Computed values

Q: What does MACE-MPA-0 (a learned potential that was trained on PBE), at its own relaxed structure and not DFT's give for LiF (space group Fm-3m)?
A: The formation energy per atom is -2.94 eV atom⁻¹.
Experimentally, it has a formation enthalpy of -146.3 kcal/mol (rock-salt).

Task: estimate the MS2 result for TiS3 (space group No. 11).
Answer: volume per atom 19.4 Å3/atom
In the lab, TiS3 (P21/m) shows a volume of 18.12 Å³/atom (293 K, diffraction).